Computed values

crystal; space group; system; method; result; expt.
SrSiO3; Pm-3m; -; DFT-HSE06; magnetization M 0.00 μB/atom; -
trigonal PbSnTa2S4; P-3m1; -; DFT-r2SCAN; magnetization M 0.00 μB/atom; -
tetragonal LaRuIrBe2; I4mm; -; DFT-r2SCAN; volume per atom 16.0 Å3/atom; -
hexagonal Ac2OsIrI; P-6m2; -; r2SCAN+rVV10; "crystallographic density D_x 10.35 g cm⁻³; formation energy with respect to competing phases 150 meV/atom; E_coh 5.88 eV per atom; Fermi-level density of states 0.96 per eV per atom"; -
rhombohedral Hf3Zr9O4; R32; -; r2SCAN+rVV10; volume per atom 17.6 Å3/atom; -
PdSbTe; P213; -; r2SCAN+rVV10; "spectral width of the hyperbolic region 0.00 eV; chroma C* 7; color coordinate L* 77; a* 2; CIE b* -7; smallest principal plasma frequency ħω_p 3.77 eV"; -
In10Pb3Te3; P4/mmm; -; r2SCAN+rVV10; formation energy per atom -0.15 eV per atom; -
tetragonal Mg6SbPN2; P4/mmm; -; DFT-HSE06; formation energy per atom -0.73 eV per atom; -
inverse perovskite LiSrH3; -; -; DFT-PBEsol; crystallographic density D_x 3.07 g cm⁻³; density 2.877 g/cm³ (perovskite, X-ray powder diffraction)
B2 PdBe; Pm-3m; -; DFT-PBE; volume per atom 11.3 Å3/atom; volume 11.13 Å³/atom (diffraction)
rock salt YSe; -; -; r2SCAN+rVV10; "smallest principal plasma frequency ħω_p 6.53 eV; integrated solar absorptance A_sol of an optically flat surface 28 %; plasmonic figure of merit −ε′/ε″ at 633 nm 2.89; reflectance at 633 nm 79 %; light transmittance τ_v of a layer of thickness 10 nm under daylight illumination 79 %; ΔR between polarizations at 633 nm 0 points"; -
tetragonal CsCd4As2I3; P-4m2; -; DFT-r2SCAN; volume per atom 36.5 Å3/atom; -
tetragonal Li2ZnSiO4; I-42m; temperature: 300; DFT-r2SCAN; "lattice contribution to the thermal conductivity at 300 K, maximized over direction (Boltzmann equation, r2SCAN functional) 22.95 W m-1 K-1; directionally averaged lattice thermal conductivity κ_l at 300 K for a monoisotopic composition (Peierls–Boltzmann equation, r2SCAN) 20.39 W m-1 K-1; relative weight of four-phonon processes in the scattering of heat-conducting phonons at 300 K (r2SCAN Boltzmann transport) 5 %; phonon mean free path at 50% cumulative lattice thermal conductivity at 300 K (BTE, r2SCAN) 60.6 nm"; -
tetragonal LiGaSiTe4; I-4; -; DFT-HSE06; "computed E_g (direct) 2.74 eV; crystallographic density D_x 4.56 g cm⁻³"; -
rhombohedral GeI2; R-3m; -; r2SCAN+D4; energy cost of exfoliation per unit area (ΔE_exf) 9.8 meV/Å^2; -
orthorhombic GaAl2N3; Cmc2_1; -; DFT-HSE06; computed VBM–CBM gap 4.80 eV; GaAl2N3 (alloy, P63mc): band gap 4.87 eV (film, optical transmittance and reflectance)
NHF6; R3m; start: r²SCAN; G0W0@r2SCAN; "smallest vertical quasi-particle gap at the G₀W₀ level with an r²SCAN reference 8.96 eV; lowest direct bandgap relative to the fundamental bandgap (one-shot GW from r2SCAN) 0.09 eV"; -
monoclinic BiSeCl; C2/m; -; r2SCAN+D4; volume per atom 30.4 Å3/atom; -
BiSbSe2Br2; P3m1; -; r2SCAN+rVV10; "maximum eigenvalue of the hole effective-mass tensor 1.27 m_e; valence-band DOS effective mass 3.42 m_e; energy separation between the highest and second-highest valence bands at the VBM k-point 0.77 eV; minimum splitting between the top two valence bands near the VBM 0.28 eV; average in-plane m_h* 1.27 m_e"; -
cubic Th3Bi4; I-43d; -; DFT-r2SCAN; magnetization M 0.00 μB/atom; -
hexagonal K6HgSe4; P6_3mc; -; r2SCAN+rVV10; formation energy per atom -1.19 eV per atom; -
cubic Cu2O; Pn-3m; -; r2SCAN+rVV10; formation energy per atom -0.49 eV per atom; formation enthalpy -168.6 kJ/mol (cubic)
trigonal Mg2Ir3Ge; P-3m1; -; PBEsol with the coupling to phonons; γ 3.16 mJ/(mol K²); -
VReO6; Pm; -; DFT-r2SCAN; "crystallographic density D_x 5.34 g cm⁻³; E_coh 5.58 eV per atom"; -
cubic ZrOS; -; -; r2SCAN with independent particles and HSE06's gap, at long wavelengths; "long-wavelength birefringence in the independent-particle approximation 0.000; zero-frequency IPA refractive index n(0) 2.56"; -
cubic Th3As4; I-43d; temperature: 600, bands: hse06, carriers: electrons, doping: 19; phonons at Γ and the response to a field (r2SCAN); "static permittivity entered in the AMSET transport calculation 34.1; effective polar phonon energy 24 meV"; -
cubic LiLuPdSn; F-43m; -; r2SCAN+rVV10; magnetization M 0.00 μB/atom; -
monoclinic Li3CuMnO5; C2/m; -; r2SCAN+U; volume per atom 8.5 Å3/atom; -
cubic Dy4Pd5Bi4; P-43m; -; a learned potential, Reuss's bound at 300 K, on a structure that the potential relaxed and DFT didn't; MLFF Reuss bound on the bulk modulus at T = 300 K 89.4 GPa; -
monoclinic AgSb2Se3Br; P2_1/m; -; DFT-r2SCAN; "crystallographic density D_x 5.57 g cm⁻³; formation energy with respect to competing phases 30 meV/atom; E_coh 2.73 eV per atom"; -
monoclinic LiBeB4N5; C2/c; -; r2SCAN+rVV10; formation energy per atom -1.28 eV per atom; -
Ba2N2Cl; C2/c; -; r2SCAN+rVV10; "crystallographic density D_x 4.85 g cm⁻³; formation energy with respect to competing phases -62 meV/atom; E_coh 4.59 eV per atom; Fermi-level density of states 0.33 per eV per atom"; -